DFT results

* GeBiSe (C2/m, #12): DFT (LDA) mean atomic volume 28.2 Å³/atom
* ordered Rb0.5K0.5PbBi (P3m1, #156): r²SCAN+SOC mean atomic volume 41.7 Å³/atom
* MgLa2Co2 (Cmmm, #65), +2.4% uniaxial deformation along [001]: SevenNet-l3i5 (machine-learned potential) (remark: doubtful: it relaxed to a cell whose proportions differ from the given one's by over 8%) mean atomic volume 23.7 Å³/atom
* antipolar orthorhombic zirconium(IV) oxide, (001)-plane biaxial strain: +1.6%: DFT-PBEsol mean atomic volume 11.4 Å³/atom; vs expt.: unstrained ZrO2 (P21/c): volume 11.70 Å³/atom (diffraction)
* lithium metaniobate (LiNbO3) (P4mm, #99): DFT (LDA) mean atomic volume 12.0 Å³/atom; vs expt.: LiNbO3 (R3c): volume 10.62 Å³/atom (diffraction)
* CuAgAs2N4 (I-4): DFT-r2SCAN mean atomic volume 12.0 Å³/atom
* HfNbCGe (P-3m1, #164): DFT-PBEsol mean atomic volume 14.8 Å³/atom
* TaSn2 (Fddd, #70): r²SCAN+D3(BJ)-ATM mean atomic volume 22.1 Å³/atom; vs expt.: volume 22.04 Å³/atom (diffraction)
* ordered SbScSe1.5Te1.5 (R3m, #160): HSE06+D3 mean atomic volume 27.6 Å³/atom
* L12 Ni3Sn (Pm-3m), +2.4% uniaxial strain along [001]: MS-B86bl mean atomic volume 12.6 Å³/atom; vs expt.: unstrained Ni3Sn (Pm-3m): volume 13.03 Å³/atom (diffraction)
* zirconium dodecaboride (ZrB12) (Fm-3m, #225): DFT-r2SCAN mean atomic volume 7.8 Å³/atom; vs expt.: volume 7.82 Å³/atom (293 K, diffraction)
* Sr2MnO3 (C2/c, #15), (001)-plane biaxial strain: +2%: rigid-ion Morse (force field) (remark: not the ground state) mean atomic volume 16.4 Å³/atom